First-principles data

crystal	symmetry	case	observed	theory	remark	result
Y2Sc2AlIn3N8	P2	+0.75% uniaxial strain along [001]	-	B3LYP	-	calculated Eg 2.50 eV
HfMo3N4	P-3m1	-3% biaxial strain in the (0001) plane	-	r2SCAN meta-GGA	-	volume 10.0 Å^3/atom
hexagonal-diamond germanium	P6_3/mmc	(0001) in-plane biaxial strain of -2%	Ge (P63/mmc): a = 3.986, c = 6.577 Å (nanostructure, synchrotron X-ray diffraction); unstrained Ge (fcc, Fd-3m): density = 5.32 g/cm³ (293 K)	GGA-PBE	-	cell length a 3.983 Å; c 6.741 Å; density 5.209 g/cc; avg. NN distance rNN 2.459 Å; shortest Ge nearest-neighbour distance 2.459 Å; maximum first-shell Ge–neighbour separation r_max 2.500 Å
Co3NiGe4	R3	(0001) in-plane biaxial strain of +1.6%	-	BLYP	-	calculated Eg 0.00 eV
NiCu2Al	P2/m	-	-	PET-OMat-S (machine-learned potential)	without LO-TO splitting	highest phonon wavenumber at q = 0 (without LO–TO splitting) 328 cm^-1
NaRu3Si2	P6/mmm	-	-	GGA-PBEsol	-	density 6.681 g/cc; avg. NN distance rNN 2.544 Å; cell length a 5.466 Å; c 3.673 Å; average of the 20 shortest interatomic distances from the Na site 3.290 Å
hafnium germanate (HfGeO4)	I-4m2	-	-	DFT-LDA	-	harmonic average of the effective mass of holes over crystal directions 3.617 m0
ordered PbS0.5Se0.5	P4/mmm	-	-	AM05	-	volume 27.8 Å^3/atom
Hg4Te3Se	P-43m	-	-	PET-OMat-S+D3(BJ) (machine-learned potential)	-	volume 33.8 Å^3/atom
SrRu2As2	I4/mmm	-2% uniaxial strain parallel to [100]	-	SevenNet-0 (machine-learned potential)	-	strain-induced change in total energy 2.039 meV atom⁻¹; tension-positive uniaxial stress -1.575 GPa
SrBaPb2S6	I-42m	at 1 GPa	-	DFT-LDA	-	volume 26.8 Å^3/atom
CsCl-type platinum manganese	-	-	MnPt (P4/mmm): volume = 13.79 Å³/atom (diffraction)	r²SCAN+rVV10	not the ground state	volume 14.9 Å^3/atom
Na3Ag2Cl5	C2/m	+1.5% uniaxial strain parallel to [001]	-	AM05	-	volume 21.8 Å^3/atom
tetragonal rutile tin(IV) oxide	-	(110) in-plane biaxial strain of +1.5%	-	r2SCAN meta-GGA	-	lattice strain perpendicular to the (110) planes -0.560 %
defect chalcopyrite zinc indium telluride	-	(001) in-plane biaxial strain of -1.6%	-	GGA-PBE	-	strain-induced change in total energy 2.342 meV atom⁻¹; average in-plane stress (σxx + σyy)/2 (tensile > 0) -0.673 GPa
Y2GeSiO7	Cm	+1% biaxial strain in the (010) plane	-	DFT-LDA	-	calculated Eg 4.16 eV
Fe3CoPt3Ni5	Pmmm	-	-	EAM (force field)	-	shear modulus (VRH average) 54.33 GPa; VRH Young's modulus 147.8 GPa; ν (Hill average) 0.360; polycrystalline longitudinal sound velocity 4.386 km s⁻¹; aggregate shear-wave velocity VS 2.049 km s⁻¹; elastic-constant Debye temperature TD 301.5 K
anti-NiAs-type niobium(III) nitride	-	starting from the NiAs-type structure	NbN (hexagonal epsilon-NbN, P63/mmc): Poisson's ratio = 0.272 (ceramic, 300 K, ultrasonic interferometry), longitudinal speed of sound = 8.77 km/s (ceramic, 300 K, ultrasonic interferometry), transverse speed of sound = 4.91 km/s (ceramic, 300 K, ultrasonic interferometry); NbN (phase not stated): Debye temperature = 309 K	PET-OMat-S (machine-learned potential)	-	c44 198.2 GPa; relative energy E_rel (reference: P63/mmc structure) 135.0 meV atom⁻¹; ν (Hill average) 0.252; polycrystalline longitudinal sound velocity 8.204 km s⁻¹; aggregate shear-wave velocity VS 4.726 km s⁻¹; elastic-constant Debye temperature TD 699.8 K
A15 Cr3Pt	-	starting from the P42/mmc structure	-	vdW-DF-C09	doubtful: it includes the strain energy of another functional's geometry	relative energy E_rel (reference: P63/mmc structure) -12.05 meV atom⁻¹
WMo2	P-3m1	(0001) in-plane biaxial strain of +1%	-	r2SCAN meta-GGA	-	cell length a 4.516 Å; c 2.714 Å; density 13.01 g/cc; avg. NN distance rNN 2.714 Å; shortest W nearest-neighbour distance 2.714 Å; maximum first-shell W–neighbour separation r_max 2.762 Å
Li2PdO2	Immm	-	-	DFT-LDA	-	mean electronic dielectric constant ε∞ 5.497
MgCdZn2S4	P3m1	(0001) in-plane biaxial strain of -0.75%	-	mBJ	-	harmonic average of the effective mass of holes over crystal directions 0.794 m0
molybdenum(IV) oxide (MoO2)	P4_2/mnm	lattice parameters set to PbO2 values	-	HSE06 hybrid DFT	-	maximum site-projected spin moment 2.017 Bohr magnetons
GeSi2O6	C222	(001)-plane biaxial strain: -2.25%, cell clamped out of plane	-	GGA-PBEsol	-	avg. NN distance rNN 1.616 Å